Crystal & Space group & Case & Functional & Remark & Top optical phonon [cm⁻¹] & expt. \\
\hline
Cs2CdS2 & Ibam, No. 72 & +1.6% biaxial strain in the (010) plane, other dimensions held & r²SCAN & without LO-TO splitting & 261 & - \\
hafnium trisulfide & P21/m, No. 11 & - & DFT-LDA & without LO-TO splitting & 495 & highest zone-centre phonon 524 cm⁻¹ (298 K, Ag mode, Raman) \\
Zr7Mo & P4/mmm, No. 123 & - & HSE & without LO-TO splitting & 202 & - \\
InSn & P4/mmm, No. 123 & at 2 GPa & HSE & without LO-TO splitting & 91 & - \\
SrFeIrSe6 & P312, No. 149 & - & r²SCAN & doubtful; without LO-TO splitting & 215 & - \\
GaAl2P2Sb & I-4m2, No. 119 & +2% biaxial strain in the (001) plane & r²SCAN & without LO-TO splitting & 408 & - \\
tetradymite-type Sb2SeTe2 & - & at 2 GPa & rVV10 & without LO-TO splitting & 173 & Sb2SeTe2 (rhombohedral tetradymite-type, R-3m) at ambient pressure: highest zone-centre phonon 168 cm⁻¹ (300 K, polarised micro-Raman) \\
BeZn3S4 & P-43m & -0.8% uniaxial strain along [001] & DFT-LDA & without LO-TO splitting & 524 & - \\
Na2AuBr & Fm-3m, No. 225 & - & PET-MAD-S 1.6 (machine-learned potential) & without LO-TO splitting & 145 & - \\
CoAlGe & P4/nmm, No. 129 & +2% biaxial strain in the (110) plane & r²SCAN & without LO-TO splitting & 339 & - \\
HfTaPt10 & C2/m, No. 12 & -1% biaxial strain in the (001) plane & CHGNet 0.3.0 (machine-learned potential) & without LO-TO splitting & 149 & - \\
NaLi2Se9 & Imm2, No. 44 & - & r²SCAN & without LO-TO splitting & 294 & - \\
magnesium niobate & C2/m, No. 12 & on the lattice of MgV2O6 & MACE-MPA-0 (machine-learned potential) & without LO-TO splitting & 910 & MgNb2O6 (Pbcn): highest zone-centre phonon 906.8 cm⁻¹ (powder, doped, Raman) \\
W2IrPt & P4/mmm & - & PET-OMAD-S (machine-learned potential) & without LO-TO splitting & 175 & - \\
Sr2CuO2F2 & I4/mmm & - & r²SCAN & without LO-TO splitting & 472 & - \\
Mg3Hg2Te5 & R3m & - & HSE & without LO-TO splitting & 273 & - \\
Sr2NiCu & Amm2 & - & HSE & without LO-TO splitting & 169 & - \\
Tl3TeBr & C2/m, No. 12 & - & r²SCAN & without LO-TO splitting & 103 & - \\
Zr2Nb5 & R-3m, No. 166 & - & SevenNet-l3i5 (machine-learned potential) & doubtful: it relaxed to a cell whose proportions differ from the given one's by over 8%; without LO-TO splitting & 230 & - \\
AlGa3Te6 & P1, No. 1 & - & PET-OMAD-S (machine-learned potential) & without LO-TO splitting & 336 & - \\
Ta3W2Ru & P3m1, No. 156 & - & PET-MAD-S 1.6 (machine-learned potential) & without LO-TO splitting & 181 & - \\
GaIn3As4 & P2/m & at 3 GPa & PET-OMAD-S (machine-learned potential) & without LO-TO splitting & 203 & - \\
Pd8TeS & P-4, No. 81 & - & r²SCAN & without LO-TO splitting & 268 & - \\
WPt3 & Pmmm, No. 47 & - & GGA-PBEsol & without LO-TO splitting & 201 & - \\